First-principles data

## CdB₂ZrO₆ (R-3), (0001) biaxial strain, ε = +2%
PBE results
strain component in the direction normal to (0001): -2.260 %

## GeS (Fm-3m)
LDA results
elastic Debye temperature θ_D: 438.4 K

## InAlO3 (R3c)
SevenNet-l3i5 (machine-learned potential) results
Hill shear modulus: 91.92 GPa
Hill Young's modulus E_H: 233.1 GPa
stiffness matrix element C11: 346.6 GPa
stiffness matrix element C12: 144.8 GPa
stiffness matrix element C13: 82.43 GPa
stiffness matrix element C33: 238.7 GPa

## CuPt-ordered InGaAs2 (R3m)
LDA results
bulk modulus K: 66 GPa

## PbHfO₃ (Imma)
SevenNet-l3i5 (machine-learned potential) results
average volume per atom: 14.2 Å3/atom
expt.: PbHfO3 (Pbam): volume 13.97 Å³/atom (diffraction)

## Pb2C (Imma)
PBEsol results
density ρ: 9.851 g/cm3
average nearest-neighbour interatomic distance: 2.235 angstrom
cell parameter a: 2.836 angstrom
cell length b: 13.47 angstrom
lattice parameter c: 7.525 angstrom
average first-shell bond length around the Pb site: 2.603 angstrom

## TiPBr (P-6m2), +1.5% biaxial strain in the (0001) plane
rVV10 results
minimum optical phonon frequency ω_min at the Γ point (imaginary modes negative): 13.72 cm-1

## AlNbCo₆ (P4/mmm)
LDA results
average volume per atom: 10.8 Å3/atom

## Zr₂Al (I4/mcm)
WC results
density of states within about 0.2 eV of the Fermi energy: 1.128 states/eV per atom

## Sr₃ZrTi₂O₉ (P-3m1), ε_[0001] = -1.5%, uniaxial
rigid-ion Morse (force field) results
average volume per atom: 12.7 Å3/atom

## BaPSe₃ (P2₁/c)
PBEsol results
electron band mass: 0.87 m_e

## TaVC₂ (P3m1)
PBE results
formation energy from the elements: -0.04 eV per atom

## Y₃Sc₄N₇ (C2/m)
PET-OMat-S (machine-learned potential) results
average volume per atom: 12.9 Å3/atom

## Hg₈S₂Se₃Te₃ (Pm)
Stillinger-Weber (force field) results
Hill shear modulus: 16.84 GPa
Hill Young's modulus E_H: 45.40 GPa
isotropic Poisson ratio (VRH): 0.348
v_L (polycrystal): 2.984 km s⁻¹
S-wave velocity of the polycrystalline material: 1.440 km s⁻¹
elastic Debye temperature θ_D: 156.4 K

## ZrSi₂N₄ (P2₁/m)
PET-OMat-S (machine-learned potential) results
average volume per atom: 12.6 Å3/atom

## BaBrI (F-43m), 4 GPa
PBE+D3(BJ) results
remark: without LO-TO splitting
ω_max(Γ): 120 cm-1

## SrCd₂As₂ (P-3m1)
PBEsol results
remark: without LO-TO splitting
ω_max(Γ): 170 cm-1

## CSi₃O₈ (P3m1)
PBE results
theoretical band gap: 4.97 eV

## Sn₂GeSi₃N₈ (Pm), (001) biaxial strain, ε = -1%
PBEsol results
cell parameter a: 7.951 angstrom
cell length b: 3.056 angstrom
lattice parameter c: 8.129 angstrom
density ρ: 4.822 g/cm3
average nearest-neighbour interatomic distance: 1.787 angstrom
shortest Ge–neighbor distance in the first coordination shell: 1.826 angstrom

## CdZnS₂ (R3m)
PBE results
cell parameter a: 4.004 angstrom
lattice parameter c: 19.82 angstrom
density ρ: 4.380 g/cm3
average nearest-neighbour interatomic distance: 2.407 angstrom
shortest S–neighbor distance in the first coordination shell: 2.346 angstrom
longest center-to-vertex distance in the S coordination polyhedron: 2.549 angstrom

## In₂SeS, atomically thin sheet
LDA results
remark: doubtful
electron affinity (EA): 4.53 eV

## Nb₃MoS₈ (Pmm2), ε_[001] = +2%, uniaxial
r2SCAN+rVV10 results
remark: doubtful
density of states within about 0.4 eV of the Fermi energy: 0.544 states/eV per atom

## Al₃As₂Sb (P3m1)
HSE06 results
theoretical band gap: 1.34 eV

## SnSi9C2 (Cm), -1% uniaxial strain along [010]
PBEsol results
cell parameter a: 12.24 angstrom
cell length b: 3.553 angstrom
lattice parameter c: 10.38 angstrom
density ρ: 3.203 g/cm3
average nearest-neighbour interatomic distance: 2.083 angstrom
shortest C–neighbor distance in the first coordination shell: 1.911 angstrom